{"compound": "AlSbSiO6", "space_group": "P312", "method": "r2SCAN+rVV10", "magnetic moment [μ_B/atom]": 0.0}
{"compound": "NbCoB", "space_group": "P-62m", "method": "r²SCAN", "largest atom-resolved magnetic moment [Bohr magnetons]": 1.21, "μ0M [T]": 0.00, "modulus of the electron spin polarization P(EF) [%]": 0.00, "energy change from FM to the most stable non-FM ordering [meV per magnetic atom]": -25}
{"compound": "hexagonal magnesium iron carbide (MgFeC2)", "space_group": "P6_3/mmc", "method": "r²SCAN", "calculated density [g cm⁻³]": 4.20, "atomization energy per atom [eV per atom]": 5.13, "total density of states (TDOS) at EF [per eV per atom]": 0.317}
{"compound": "L12 Fe3Pd", "system": "u: 7.0, double counting: fixed, bands: r2scan, kelvin: 600", "method": "r2SCAN+DMFT at 600 K with U = 7 eV and a fixed double counting, paramagnetic", "PM-state E_gap (DMFT) [eV]": 0.0, "DMFT long-time local moment along one axis in the paramagnetic state, maximum over sites [Bohr magnetons]": 2.21, "largest DMFT instantaneous on-site magnetic moment (z component) [Bohr magnetons]": 2.59}
{"compound": "γ-manganese(III) oxide hydroxide", "method": "r2SCAN+U", "calculated density [g cm⁻³]": 4.28, "E_hull (compound itself excluded from the hull) [meV atom⁻¹]": -18, "lab value": "density 4.3 g/cm³ (manganite (γ))"}
{"compound": "orthorhombic aluminium orthophosphate (AlPO4)", "space_group": "Fddd", "method": "r2SCAN+rVV10", "magnetic moment [μ_B/atom]": 0.0}
{"compound": "tetragonal Nb3InBi intermetallic", "space_group": "P4mm", "method": "r2SCAN+rVV10", "calculated band-gap energy [eV]": 0.0}
{"compound": "monoclinic LiCr5Si8O24", "space_group": "C2", "method": "r2SCAN+U+rVV10", "calculated density [g cm⁻³]": 3.60, "E_hull (compound itself excluded from the hull) [meV atom⁻¹]": 71}
{"compound": "trigonal antimony telluride iodide (SbTeI)", "space_group": "P3m1", "system": "orbitals: I Sb Te", "method": "r2SCAN+rVV10", "Te p-orbital character of the CBM in the freestanding monolayer [%]": 6}
{"compound": "MnPdGe", "space_group": "P-62m", "method": "r²SCAN", "calculated density [g cm⁻³]": 8.41, "E_hull (compound itself excluded from the hull) [meV atom⁻¹]": -23, "atomization energy per atom [eV per atom]": 4.14, "total density of states (TDOS) at EF [per eV per atom]": 0.41}
{"compound": "rhombohedral MnCo7Ga3Al3 intermetallic", "space_group": "R3", "method": "r²SCAN", "largest atom-resolved magnetic moment [Bohr magnetons]": 3.41, "μ0M [T]": 0.00, "modulus of the electron spin polarization P(EF) [%]": 0.00, "energy change from FM to the most stable non-FM ordering [meV per magnetic atom]": -6}
{"compound": "Ir3B", "space_group": "R-3c", "system": "(11-26) surface", "method": "r²SCAN", "surface formation energy [J/m^2]": 2.2}
{"compound": "orthorhombic strontium tin oxide (SrSn2O5)", "space_group": "Pnma", "method": "r2SCAN+rVV10", "mean atomic volume [Å³/atom]": 13}
{"compound": "orthorhombic perovskite ScVO3", "method": "r2SCAN+U", "calculated density [g cm⁻³]": 4.62, "E_hull (compound itself excluded from the hull) [meV atom⁻¹]": 35}
{"compound": "rhombohedral manganese cobalt silicide (Mn3CoSi4)", "space_group": "R3", "system": "(02-21) face", "method": "r²SCAN", "surface formation energy [J/m^2]": 1.9}
{"compound": "BaTi3Ga5", "space_group": "Cm", "method": "r²SCAN", "calculated density [g cm⁻³]": 5.76, "E_hull (compound itself excluded from the hull) [meV atom⁻¹]": 57, "atomization energy per atom [eV per atom]": 3.85}
{"compound": "monoclinic sodium copper nickel fluoride (Na2CuNiF6)", "space_group": "P2_1/c", "method": "r²SCAN", "ΔHf [eV per atom]": -2.4}
{"compound": "orthorhombic lanthanum aluminium oxide (LaAlO3)", "space_group": "Cmcm", "method": "r²SCAN", "mean atomic volume [Å³/atom]": 14, "lab value": "LaAlO3 (Pm-3m): volume 11.11 Å³/atom (diffraction)"}
{"compound": "Be9Al2SiC7", "space_group": "R3m", "method": "HSE", "calculated band-gap energy [eV]": 1.1}
{"compound": "tetragonal sodium lithium sulfide (NaLiS)", "space_group": "P4/nmm", "method": "AFQMC on cohesion (against r2SCAN+rVV10)", "AFQMC correction to the cohesive energy [eV per atom]": -0.01}
{"compound": "orthorhombic copper selenide (Cu2Se3)", "space_group": "Pnma", "method": "r2SCAN+rVV10", "calculated density [g cm⁻³]": 6.12, "E_hull (compound itself excluded from the hull) [meV atom⁻¹]": 97, "atomization energy per atom [eV per atom]": 3.34, "total density of states (TDOS) at EF [per eV per atom]": 0.65}
{"compound": "HfNbFe3Cu", "space_group": "R3m", "method": "r²SCAN", "mean atomic volume [Å³/atom]": 14}
{"compound": "hexagonal tantalum carbide (Ta7C)", "space_group": "P6_3/mmc", "method": "r²SCAN", "mean atomic volume [Å³/atom]": 17}
{"compound": "rhombohedral rubidium calcium chromium chloride (Rb4CaCr3Cl12)", "space_group": "R-3", "system": "transition: Curie", "method": "HSE06 fit to orders, Monte Carlo", "Curie temperature from HSE06 energy mapping [K]": 104}
{"compound": "orthorhombic rhodium niobium oxide (RhNb2O7)", "space_group": "C222_1", "method": "r2SCAN+rVV10", "remark": "the magnetic order is undecided", "magnetic moment [μ_B/atom]": 0.1}
{"compound": "orthorhombic gadolinium scandium uranium oxide (GdScUO6)", "space_group": "Pmmn", "method": "HSE", "calculated smallest direct band-gap energy Eg,dir [eV]": 3.02}
{"compound": "triclinic bismuth molybdenum oxide (BiMoO3)", "space_group": "P-1", "method": "r2SCAN+rVV10", "mean atomic volume [Å³/atom]": 15}
{"compound": "triclinic CuSeS3", "space_group": "P1", "method": "r2SCAN+rVV10", "calculated density [g cm⁻³]": 3.67, "E_hull (compound itself excluded from the hull) [meV atom⁻¹]": 44, "atomization energy per atom [eV per atom]": 3.30, "total density of states (TDOS) at EF [per eV per atom]": 0.26}
{"compound": "triclinic yttrium copper oxide (YCu3O6)", "space_group": "P-1", "method": "r²SCAN", "ΔHf [eV per atom]": -1.4}
{"compound": "orthorhombic strontium zinc molybdenum nitride (SrZn2MoN4)", "space_group": "Pnma", "method": "r²SCAN", "calculated density [g cm⁻³]": 5.56, "E_hull (compound itself excluded from the hull) [meV atom⁻¹]": 9, "atomization energy per atom [eV per atom]": 4.29}
{"compound": "Ti3C", "space_group": "Cm", "method": "r²SCAN", "magnetic moment [μ_B/atom]": 0.0}
{"compound": "Y2O3", "space_group": "R-3c", "method": "r²SCAN", "calculated density [g cm⁻³]": 5.15, "E_hull (compound itself excluded from the hull) [meV atom⁻¹]": 50, "atomization energy per atom [eV per atom]": 7.17, "lab value": "Y2O3 (cubic, Ia-3): density 5.03 g/cm³ (theoretical density), cohesive energy 7.2726 eV per atom (0 K)"}